{"formula": "RuAl", "sg": "Pm-3m, No. 221", "case": "crystal surface cut parallel to the (5 5 -1) plane, vicinal of (110), no reconstruction, lowest-energy step termination at mid-range μ in PBEsol, lowest CN = 7 (Al), Al step excess of +0.5 atoms per period over bulk and terrace contributions", "xc": "r2SCAN+rVV10 on rescaled PBEsol geometries", "remark": "not checked against measurements", "work function [eV]": 4.78}
{"formula": "NiAl(211) surface", "sg": "Pm-3m, No. 221", "xc": "optB88-vdW//rev-vdW-DF2", "remark": "not checked against measurements", "work function [eV]": 4.63, "observed": "NiAl (CsCl structure (B2), Pm-3m): work function = 4.81 eV ((110) face, photoemission low-energy cutoff)"}
{"formula": "Mo(312) surface", "sg": "Im-3m, No. 229", "case": "unreconstructed (211) vicinal", "xc": "LDA on rescaled PBEsol geometries", "remark": "not checked against measurements", "work function [eV]": 4.50, "observed": "Mo (Im-3m): work function = 4.55 eV (zero-temperature intercept of linear fit in T)"}
{"formula": "PtSi(100) surface", "sg": "Pnma, No. 62", "case": "outer planes as cut: Si/Si/Pt/Pt at depths of 0.0/0.8/1.8/1.9 Å, axes: 5.7 × 3.6 × 6.0 Å", "xc": "rev-vdW-DF2", "remark": "not checked against measurements", "work function [eV]": 5.15, "observed": "PtSi (Pnma): work function = 5.4 eV (approximate mid-value of reported values)"}
{"formula": "CoSi2(221) surface", "case": "structure: fluorite (C1), reconstruction: none, vicinal to: (111), terrace termination: full Si-Co-Si layer, edge termination: third lowest in PBEsol energy at mid-range μ, least coordinated atom: Co (CN 4), Si deficiency relative to bulk and terraces: 1 per period", "xc": "LDA on rescaled PBEsol geometries", "remark": "not checked against measurements", "work function [eV]": 4.91}
{"formula": "HfSi", "sg": "Pnma", "case": "(201) surface, outer planes as cut: Hf/Hf/HfSi/Si at depths of 0.0/0.1/0.7/1.4 Å, axes: 6.9 × 3.8 × 5.2 Å", "xc": "RPBE//rev-vdW-DF2", "remark": "not checked against measurements", "work function [eV]": 3.31}
{"formula": "Ru", "sg": "P6_3/mmc, No. 194", "case": "cleavage fracture along a (0001) sheet of H_i defects, 3.95 H atoms/nm² (1 per 4 primitive surface cells), charge-neutral supercell, cleaved between atomic layers 2.13 Å apart, H on the relaxed cleavage surface", "xc": "r²SCAN", "work function (of the face with H) [eV]": 5.04}
{"formula": "Ni2Si", "sg": "Pnma", "case": "(111) surface, outer planes as cut: Ni/Si/Si/Ni2 at depths of 0.0/0.6/0.8/1.0 Å, axes: 5.0 × 3.7 × 7.0 Å", "xc": "rev-vdW-DF2", "remark": "not checked against measurements", "work function [eV]": 4.87, "observed": "Ni2Si (Pnma): work function = 4.9 eV"}